Simulation summary

GeSi3 (space group No. 26), sheared by +4.5% between the [001] and [100] axes / r²SCAN / mean distance to the nearest neighbour 2.354 Å / shortest distance from Ge to its first shell of neighbours 2.380 Å / longest distance from Ge to its first shell of neighbours 2.412 Å
LiTlIn2C2 (space group P-6m2) / PBEsol / elastic constant C33 54.97 GPa / elastic constant C44 12.13 GPa
gallium arsenide (GaAs) (space group No. 194), constrained to the AlAs lattice / r²SCAN / density of states within about 0.2 eV of the Fermi level 0.357 states/eV per atom / mean Fermi velocity 8.117 10⁵ m/s
GeSi4C5 (space group No. 156), +0.5% (0001) biaxial strain / TPSS / calculated band gap 1.35 eV
rocksalt TaC / optB86b-vdW (remark: without LO-TO splitting) / highest zone-center phonon frequency 550 cm-1
tantalum niobium nitride (Ta5NbN6) (space group No. 8), -0.5% (010) biaxial strain / revTPSS / density of states within about 0.4 eV of the Fermi level 0.112 states/eV per atom
intermetallic PdCuIn4 (space group No. 97) / PET-OMat-S (machine-learned potential) / lowest optical phonon at the zone centre (negative if imaginary) 62.80 cm⁻¹
half-Heusler MgCuSb (space group No. 216), +0.75% (001) biaxial strain / PET-MAD-S 1.6 (machine-learned potential) / volume 19.8 Å³/atom; vs experimental value: unstrained MgCuSb (F-43m): volume = 19.55 Å³/atom (diffraction)
hafnium vanadium oxide (HfV3O8) (space group No. 71), pressurized to 3 GPa / PBE (remark: doubtful) / largest spin moment on one atom 1.076 μB
TiAl (space group Cmmm), on the lattice of MoAl / PBEsol / calculated band gap 0.00 eV; vs experimental value: unstrained TiAl (phase not stated): band gap = 0 eV (metallic, no gap)
intermetallic SrMn3Pb6 (space group No. 63) / PBE / lattice constant a 8.606 Å / lattice constant b 28.04 Å / lattice constant c 4.435 Å
tin vanadium germanide (SnVGe2) (space group No. 115) / vdW-DF-cx / density of states within about 0.2 eV of the Fermi level 0.715 states/eV per atom / spin polarisation near the Fermi level 88.44 % / largest spin moment on one atom 1.215 μB
zincblende SrO / PBEsol / volume 21.3 Å³/atom; vs experimental value: SrO (Fm-3m): volume = 17.18 Å³/atom (diffraction)
SiC7 (space group No. 215), +2% (001) biaxial strain / non-SCC DFTB+LJ (tight binding) / volume 7.5 Å³/atom
L12 Cu3Al / SevenNet-0 (machine-learned potential) / formation energy -0.19 eV/atom; vs experimental value: Cu3Al (phase not stated): formation enthalpy = -16.8 kcal/mol (298 K)
8H-SiC, -0.8% (0001) biaxial strain / PBE+D3 / hole mass (harmonic mean over directions) 0.751 m_e; vs experimental value: unstrained SiC (4H, P63mc): hole mass = 1 m_e (300 K)
scandium indium aluminum oxide (Sc2InAlO6) (space group No. 146), pressurized to 6 GPa / PBEsol (remark: without LO-TO splitting) / highest zone-center phonon frequency 671 cm-1
iron oxide (Fe2O3) (space group No. 167) / LDA (remark: not the ground state) / net magnetic moment 0.00 μB/atom; vs experimental value: Fe2O3 (γ (maghemite)): saturation moment per atom = 0.478 μB
PbGaSnH (space group P3m1) / PBE (remark: doubtful) / density of states within about 0.2 eV of the Fermi level 0.173 states/eV per atom
intermetallic Gd4IrIn (space group No. 216) / PBE+U / lattice constant a 13.87 Å
MoTe2, sheet, +6% biaxial strain in its plane / r²SCAN / work function 4.93 eV
CsCl-type RbF / PBE / shear modulus (Hill average) 11.14 GPa / Young's modulus (Hill average) 29.62 GPa / energy relative to the rocksalt structure 99.36 meV/atom / Poisson's ratio (Hill average) 0.329; vs experimental value: RbF (Fm-3m): shear modulus = 12.7 GPa (single crystal, Voigt-Reuss-Hill average of single-crystal constants); RbF (NaCl structure, Fm-3m): Young's modulus = 33.35 GPa (polycrystal, 298 K, Voigt-Reuss-Hill average of single-crystal constants, from single-crystal elastic constants); RbF (rock salt, Fm-3m): Poisson's ratio = 0.299 (295 K, Hill average of single-crystal constants, ultrasonic pulse)
niobium sulfide (NbS2), 2D slab / PBEsol (remark: doubtful) / density of states within about 0.2 eV of the Fermi level 0.592 states/eV per atom
iron nickel oxide (FeNiO2) (space group No. 12), under uniaxial strain of +0.5% in the [010] direction / LDA / largest spin moment on one atom 3.162 μB
barium zirconium tin oxide (Ba3ZrSn2O9) (space group No. 65) / MACE-MPA-0+D3(BJ) (machine-learned potential) / lowest optical phonon at the zone centre (negative if imaginary) 77.82 cm⁻¹
SnGeO4 (space group No. 65) / PBEsol / formation energy -1.68 eV/atom
zirconium niobium carbide (Zr3Nb2C5) (space group No. 139) / PBE / density 7.023 g/cm³ / mean distance to the nearest neighbour 2.270 Å / lattice constant a 3.268 Å / lattice constant c 23.00 Å / mean distance from the Zr site to its 6 nearest neighbours 2.315 Å
Sr2SbVO6 (space group No. 6) / SevenNet-l3i5 (machine-learned potential) / volume 16.2 Å³/atom
tungsten molybdenum oxide (WMoO6) (space group No. 74), under uniaxial strain of +1% in the [010] direction / r²SCAN / volume 14.2 Å³/atom
BSbO4 (space group I-4) / PBEsol / density 4.126 g/cm³ / mean distance to the nearest neighbour 1.546 Å / lattice constant a 4.781 Å / lattice constant c 6.921 Å
InAlBN3 (space group No. 156) / r²SCAN / static dielectric constant 27.5
EuOs4Sb12 (space group Im-3), +2% uniaxial strain along [111] / PBE / net magnetic moment 0.36 μB/atom; vs experimental value: unstrained EuOs4Sb12 (Im-3): saturation moment per atom = 0.3529 μB (1.8 K, magnetisation)